How well do first-principles methods describe Nb3Se5Cl7 (P21/m)?

Volume
- calculated, r²SCAN-L: 26.69 Å³/atom
- calculated, DFT (LDA): 23.17 Å³/atom
- calculated, vdW-DF3-opt2: 24.39 Å³/atom
- calculated, r²SCAN+D4: 25.53 Å³/atom
- calculated, revPBE+D3: 23.51 Å³/atom
- calculated, r²SCAN+D3: 24.98 Å³/atom
- calculated, DFT (r2SCAN): 26.96 Å³/atom
- calculated, r²SCANh: 27.05 Å³/atom
- calculated, BEEF-vdW: 28.58 Å³/atom
- calculated, rVV10: 25.21 Å³/atom
- calculated, LAK: 26.68 Å³/atom
- calculated, DFT (PBEsol): 25.88 Å³/atom
- calculated, rev-vdW-DF2: 24.78 Å³/atom
- calculated, vdW-DF2: 27.68 Å³/atom
- measured: 24.81 Å³/atom (diffraction)

Band gap
- calculated, HSE06, on the r²SCAN+rVV10 structure: 1.99 eV
- calculated, DFT (PBEsol): 0.86 eV
- calculated, DFT (LDA): 0.73 eV
- calculated, hybrid DFT (HSE06): 2.00 eV
- calculated, r²SCAN0, on the r²SCAN+rVV10 structure: 2.95 eV
- calculated, vdW-DF-cx: 0.85 eV
- calculated, evGW0, on the r²SCAN+rVV10 structure: 2.44 eV
- calculated, GLLB-SC, on the r²SCAN+rVV10 structure: 1.81 eV
- calculated, mBJ, on the r²SCAN+rVV10 structure: 1.48 eV
- calculated, HSE06 with spin-orbit coupling, on the r²SCAN+rVV10 structure: 2.00 eV
- calculated, DFT (r2SCAN): 1.34 eV
- calculated, G₀W₀@r²SCAN, on the r²SCAN+rVV10 structure: 2.24 eV
- calculated, PBEsol with its own U and V, on the r²SCAN+rVV10 structure: 1.80 eV
- calculated, G₀W₀@HSE06, on the r²SCAN+rVV10 structure: 2.55 eV
- measured: 1.49 eV (monoclinic, 300 K)